Task: estimate the SCAN+rVV10 result for Ba2TaNbO6 (Fm-3m, cubic) (remark: doubtful).
Answer: DOS within ~0.4 eV of EF 0.308 states/eV per atom

Task: estimate the TM result for the KGaPo2 (101) surface (I4/mcm, tetragonal) (11.0 Å thick film).
Answer: ionization potential 4.47 eV

Task: estimate the DFT (r2SCAN) result for the Hf4AuGaN2 (11-20) surface (P-6m2, hexagonal) (4.8 Å thick film).
Answer: electron work function 3.60 eV

Q: What does r2SCAN+D3(BJ)-ATM give for SrRu4Sb12 (Im-3, cubic)?
A: The DOS within ~0.4 eV of EF is 0.637 states/eV per atom.

Task: estimate the hybrid DFT (HSE06) result for the Hf5N4 (100) surface (I4/m, tetragonal) (10.6 Å thick film).
Answer: DOS within ~0.2 eV of EF 0.387 states/eV per atom

Q: What does DFT (r2SCAN) give for a neutral La vacancy in La2Rh4Ge3Si (P-4m2) (30-atom cell, from the pure elements)?
A: The E_form is 4.52 eV.

Q: What does r2SCAN+rVV10 give for the MgCdZnTe3 (010) surface (Imm2, orthorhombic) (11.2 Å thick film)?
A: The theoretical energy band gap is 2.18 eV.

Q: What does DFT-LDA give for TaIrGe (F-43m, cubic)?
A: The directional harmonic mean hole mass ⟨1/mh*⟩⁻¹ is 0.605 mₑ.

Q: What does PET-MAD-S 1.6 (machine-learned potential) give for the Se(Sb) defect in GaAl5As5Sb (P3m1, trigonal) (on 1 of 4 sublattice sites)?
A: The substitutional energy is -1.27 eV.

Q: What does DFT (PBEsol) give for Sn3Ge8C3 (Cm)?
A: The lattice parameter along the a axis is 6.603 Å, the cell parameter along the b axis is 3.812 Å and the c is 22.29 Å.

Q: What does MEAM (force field) give for Co4Pt (I4/m, tetragonal) (remark: without LO-TO splitting)?
A: The top zone-centre optical mode is 248 cm^-1.

Q: What does PET-OMat-S (machine-learned potential) give for the NiCu8 (001) surface (I4/mmm, tetragonal) (3.6 Å thick film)?
A: The surface energy is 1.70 J/m².

Task: estimate the r2SCAN+SOC result for the Mg4HfAg5 (101) surface (P4/mmm, tetragonal) (12.5 Å thick film) (remark: doubtful: it includes the strain energy of another functional's geometry).
Answer: surface energy 1.26 J/m²

Q: What does DFT (r2SCAN) give for BaIrNiSi2 (I-4m2, tetragonal)?
A: The lattice parameter along the a axis is 3.964 Å and the c is 12.84 Å.

Q: What does DFT (PBEsol) give for the neutral v(S) defect (next to 3 Zn) in a sheet of ZnIn2S4 (supercell of 28 atoms)?
A: The z_max − z_min of the atomic positions is 9.598 Å, the mean radial shift ⟨Δr⟩ of the defect's first neighbours (negative if inward) is 0.577 Å and the maximum change in position of a host atom is 0.640 Å.

Experiment gives undoped LiNbO3 (R3c) a band gap of 3.9 eV.
Task: estimate the DD-r2SCANH result for the H(O) defect in rhombohedral LiNbO3 (R3c, rhombohedral) (on 1 of 24 sublattice sites) (remark: doubtful).
Answer: theoretical widest DOS gap near the Fermi level EF 3.844 eV, net spin magnetisation per cell 1 μ_B and largest local spin magnetic moment μ_spin 0.292 μ_B

Q: What does N12 give for the (001) surface of Y3Sc2 (C2/c) (12.4 Å film)?
A: The electron work function is 2.89 eV.

Measurements on CeCr2CSi2 (P4/mmm) find a = 4.019, c = 5.29 Å (polycrystal, powder XRD).
Task: estimate the DFT (r2SCAN) result for CeCr2CSi2 (P4/mmm).
Answer: lattice parameter along the a axis 3.970 Å and c 5.245 Å

Q: What does PBEsol+D3(BJ) give for a sheet of P?
A: The ionization potential is 5.05 eV.

Q: What does DFT (r2SCAN) give for the Cd(B) defect (4-fold site) in MgB4 (Pnma, orthorhombic) (on 1 of 32 sublattice sites)?
A: The lattice parameter along the a axis is 5.665 Å, the cell parameter along the b axis is 4.433 Å, the c is 7.545 Å, the average distance from the impurity site to the 4 nearest atoms is 2.163 Å and the relative change in volume per atom is 6.562 %.

Task: estimate the hybrid DFT (HSE06) result for Bi substituting for Ta in TaVN (P3m1) (1 in 9).
Answer: substitutional energy 4.76 eV

Task: estimate the OFR2 result for the neutral In(i) defect in Au9AgIn2 (P4/mmm, tetragonal) (supercell of 24 atoms).
Answer: DOS within ~0.4 eV of EF 0.317 states/eV per atom

Task: estimate the BEEF-vdW result for Rb10CuAuO4Te2 (I4/mmm).
Answer: median ħω of optical transitions 5.004 eV

Q: What does DFT (r2SCAN) give for the Au(Ir) defect in Cr5Ir (P4/mmm, tetragonal) (on 1 of 4 sublattice sites) (remark: doubtful)?
A: The lattice parameter along the a axis is 2.993 Å, the c is 9.057 Å, the average distance from the impurity site to the 14 nearest atoms is 2.845 Å and the relative change in volume per atom is 2.724 %.